Calculated properties

Ga2PAs (#156), -1.5% (0001) biaxial strain; PBE0@PBE; calculated bandgap: 2.32 eV; vs measured: unstrained Ga2PAs (alloy, F-43m): band gap 2.0 eV (300 K)
thallium bismuth molybdenum oxide (TlBiMo2O6) (#25), +1.5% (100) biaxial strain; r²SCAN+rVV10; atomic volume: 13.3 Å^3/atom
NiBNP (#187); rev-vdW-DF2; a: 3.148 angstrom; cell parameter along the c axis: 6.378 angstrom; mass per unit volume: 3.473 g cm⁻³; average distance from each atom to its closest neighbor: 1.818 angstrom; minimum first-shell distance around P: 1.818 angstrom; maximum first-shell bond length around phosphorus: 1.818 angstrom
tantalum niobium phosphide (TaNbP2) (#1); DFT (PBEsol); E_f: -1.06 eV per atom